Calculated properties

* Cd₄SSeTe₂ [No. 156]: rSCAN (remark: doubtful: it includes the strain energy of another functional's geometry) formation enthalpy -0.63 eV/atom
* BeZnGe₂As₄ [No. 82], -1% uniaxial strain along [110]: MN12-SX calculated bandgap energy 0.95 eV
* BaPdAgIn [R3m]: HISS+SOC near-Fermi-level density of states (DOS, window half-width ≈ 0.2 eV) 0.419 states/eV per atom, Fermi-surface average of vF 7.215 10⁵ m/s
* SrCaZr₂O₆ [No. 44]: r2SCAN lowest q = 0 optical phonon frequency ν_opt (minus sign if imaginary) 23.12 cm-1
* ScAu₄Sn [No. 191]: PBEsol formation enthalpy -0.40 eV/atom
* AlB2-type hafnium diboride [No. 191]: OFR2 near-Fermi-level density of states (DOS, window half-width ≈ 0.4 eV) 0.100 states/eV per atom
* NaLuPo₂ [No. 166], +1.6% uniaxial strain along [11-20]: HSE06 calculated bandgap energy 1.69 eV
* Nb3Mo5 [P4mm]: LDA (remark: doubtful) near-Fermi-level density of states (DOS, window half-width ≈ 0.2 eV) 0.551 states/eV per atom
* LaIr₂B₂C [No. 139]: vdW-DF3-opt1 V/N 13.0 A^3/atom
* LiScPb2O6 [R3], -0.8% uniaxial strain along [11-20]: r²SCAN+rVV10 calculated bandgap energy 1.54 eV
* Ba2ZrFeO6 [Fm-3m]: r²SCAN+SOC net spin moment 0.40 μB per atom
* CaGa₂SiN₄ [No. 121]: PET-MAD-S 1.6 (machine-learned potential) formation enthalpy -0.96 eV/atom
* barium zinc tungstate [No. 225]: PBEsol CBM effective mass 1.44 mₑ
* SrCaO₂ [No. 141]: SG4 V/N 15.4 A^3/atom
* gamma-CuI [F-43m]: r²SCAN+D3(BJ) V/N 26.7 A^3/atom; vs experiment: volume 27.74 Å³/atom (diffraction)
* MgZr2Pd3 [P4/mmm]: HISS V/N 18.0 A^3/atom